First-principles data

Mg(NO3)2·2H2O (space group #14) by r²SCAN+rVV10 -> mean atomic volume 9.3 Å^3/atom
FeRuO3F2 (space group Cc) by r²SCAN -> mean atomic volume 10.9 Å^3/atom
ZnMoO4 (space group #148) by r²SCAN+D4 -> mean atomic volume 13.6 Å^3/atom; vs experimental value: ZnMoO4 (P-1): volume 14.27 Å³/atom (diffraction)
NaNbO2 (space group P-6m2) by r²SCAN -> mean atomic volume 11.1 Å^3/atom; vs experimental value: NaNbO2 (P63/mmc): volume 11.01 Å³/atom (diffraction)
AgBiSn2Se4 (space group #12) by HSEsol -> mean atomic volume 25.2 Å^3/atom
NaCdIn (space group #187) by r²SCAN -> mean atomic volume 24.9 Å^3/atom
NaVSb (space group #51) by r²SCAN -> mean atomic volume 24.2 Å^3/atom
Mn2O(AsO4) (space group #15) by r²SCAN+U -> mean atomic volume 12.1 Å^3/atom
GdCd2 (space group #191) by r²SCAN -> mean atomic volume 24.6 Å^3/atom
Cs4CrS4 (space group #114) by PBE -> mean atomic volume 38.5 Å^3/atom
FeAsO4 (space group I41md) by r²SCANh -> mean atomic volume 9.7 Å^3/atom; vs experimental value: FeAsO4 (P21/c): volume 12.36 Å³/atom (diffraction)
Eu3PI3 (space group #9) by r²SCAN+rVV10 -> mean atomic volume 33.2 Å^3/atom
CuSi2O5 (space group Ama2) by r²SCAN+D4 -> mean atomic volume 14.5 Å^3/atom
Ca2TeSe (space group #129) by r²SCAN+rVV10 -> mean atomic volume 29.0 Å^3/atom
Na3Mg2SbO6 (space group #12) by r²SCAN -> mean atomic volume 11.0 Å^3/atom
Li2Pt3O7 (space group #12) by r²SCAN -> mean atomic volume 11.2 Å^3/atom
Li8Tc6O25 (space group #1) by r²SCAN -> mean atomic volume 12.3 Å^3/atom
K4Cr3O6Cl7 (space group #2) by r²SCAN -> mean atomic volume 32.8 Å^3/atom
YbNi (space group Pnma) by r²SCAN -> mean atomic volume 19.7 Å^3/atom
MgMn6Zn2Sn4 (space group #38) by r²SCAN -> mean atomic volume 18.2 Å^3/atom
Ni8Zn3Ga3Sn2 (space group #221), no spin by r²SCAN -> mean atomic volume 12.7 Å^3/atom
Pb2ZnTeO6 (space group #12) by r²SCAN -> mean atomic volume 12.9 Å^3/atom
FeThF6 (space group P-1) by r²SCAN+U -> mean atomic volume 16.2 Å^3/atom
BaAlSn (space group P3m1) by r²SCAN -> mean atomic volume 32.6 Å^3/atom
Ce3Y4O12 (space group #2) by r²SCAN -> mean atomic volume 14.4 Å^3/atom
GdRuPO (space group #129) by r²SCAN -> mean atomic volume 15.9 Å^3/atom
HfCuAl (space group #74) by r²SCAN -> mean atomic volume 15.8 Å^3/atom
KMn2S2 (space group #139) by PBE -> mean atomic volume 19.9 Å^3/atom
Co3CrI8 (space group #9) by r²SCAN+U+rVV10 -> mean atomic volume 31.8 Å^3/atom
AlB2-type GdB2 by r²SCAN -> mean atomic volume 12.4 Å^3/atom
LaSn (space group #123) by PBE -> mean atomic volume 30.2 Å^3/atom
Ni2CrO5 (space group #141) by r²SCAN -> mean atomic volume 11.3 Å^3/atom